crystal  space group  case  functional  remark  result  expt.
TaNbVO6  P42nm, tetragonal  without spin polarization  rSCAN  -  near-Fermi-level density of states (DOS, window half-width ≈ 0.4 eV) 0.425 states/eV per atom  -
Ga5Al3Se5S3  P3m1  at 4.5 GPa  LDA  -  electron effective mass m* 0.44 m_e  -
ordered LaIn0.5Ga0.5  P4/mmm, tetragonal  -  TM  doubtful: it includes the strain energy of another functional's geometry  formation energy from the elements -0.58 eV atom⁻¹  -
Pd12Mo  Im-3, cubic  -  r²SCAN  -  near-Fermi-level density of states (DOS, window half-width ≈ 0.4 eV) 1.118 states/eV per atom; shear modulus (VRH average) 51.69 GPa; Young's modulus (Voigt–Reuss–Hill average) 141.1 GPa; C11 255.3 GPa; C12 132.7 GPa; C44 46.12 GPa  -
Y4PAsSb2  P2/m, monoclinic  -  r²SCAN  -  Y-site bond length averaged over the 6 nearest neighbours 2.992 Å  -
alpha-AgSbS2  C2/c, monoclinic  -  r²SCAN  -  mean atomic volume 24.2 A^3/atom  volume = 23.17 Å³/atom (diffraction)
antiperovskite InLa3N  Pm-3m, cubic  -  PET-OMat-S (machine-learned potential)  -  mean atomic volume 27.2 A^3/atom  volume = 26.96 Å³/atom (diffraction)
ordered Hf0.75Zr0.25O2  P-4m2, tetragonal  -  WC  -  calculated lowest direct band-gap energy E_dir 4.396 eV  -